{"formula": "Sn2GePb", "sg": "I-42d, No. 122", "case": "+1.5% [001] uniaxial strain", "xc": "HSE", "computed band gap [eV]": 0.0}
{"formula": "C10H4N4S4", "sg": "P2_1/c, No. 14", "case": "at 4 GPa", "xc": "HSE06+D3", "computed band gap [eV]": 2.2, "measured": "C10H4N4S4 (P21/c) at ambient pressure: optical gap = 2.61 eV (powder, diffuse reflectance)"}
{"formula": "GaAl4N2P3", "sg": "I-4m2, No. 119", "case": "+1% uniaxial deformation along [001], cell otherwise fixed", "xc": "GGA-PBEsol", "computed band gap [eV]": 0.0}
{"formula": "CuGePS", "sg": "R3m, No. 160", "case": "+1.5% shear deformation between [0001] and [1-100]", "xc": "HSE", "computed band gap [eV]": 0.6}
{"formula": "Kr", "sg": "Fm-3m, No. 225", "case": "at 4 GPa", "xc": "DD-RSH-CAM", "computed band gap [eV]": 11.8, "measured": "Kr (solid, Fm-3m) at ambient pressure: band gap = 11.7 eV"}
{"formula": "La2O2Te", "sg": "I4/mmm, No. 139", "xc": "GGA-PBEsol", "computed band gap [eV]": 2.0}
{"formula": "CI3F", "sg": "Pnma, No. 62", "case": "at 6 GPa", "xc": "r2SCAN0", "computed band gap [eV]": 3.4}
{"formula": "Ti2Pt2InSb", "sg": "I-42d, No. 122", "case": "biaxial ε∥ = -1.2%, (001) plane", "xc": "AK13", "computed band gap [eV]": 0.8}
{"formula": "Hg4Zn4SeSTe6", "sg": "P1, No. 1", "xc": "HSE", "computed band gap [eV]": 0.7}
{"formula": "orthorhombic CsPbBr3", "sg": "Pnma, No. 62", "case": "-2% [001] uniaxial strain", "xc": "GGA-PBEsol", "computed band gap [eV]": 2.7}
{"formula": "Al2Te3", "sg": "C2/c, No. 15", "xc": "LDA", "computed band gap [eV]": 0.0, "measured": "Al2Te3 (hexagonal, P63mc): band gap = 2.3 eV"}
{"formula": "Ga3BP4", "sg": "I-42m, No. 121", "case": "at 12 GPa", "xc": "GLLB-SC", "computed band gap [eV]": 1.7}
{"formula": "Ti4Ga3Al", "sg": "Pmm2", "xc": "r2SCAN+SOC", "computed band gap [eV]": 0.0}
{"formula": "Sc2NiAlO6", "sg": "R3", "xc": "AM05", "computed band gap [eV]": 0.0}
{"formula": "Na2Li2TiS2O2", "sg": "C2/m", "case": "at 4 GPa", "xc": "GGA-PBEsol", "computed band gap [eV]": 0.0}
{"formula": "Y3Sc3RhPbSi", "sg": "P-6", "case": "-2.4% biaxial strain in the (0001) plane", "xc": "vdW-DF3-opt2", "computed band gap [eV]": 0.0}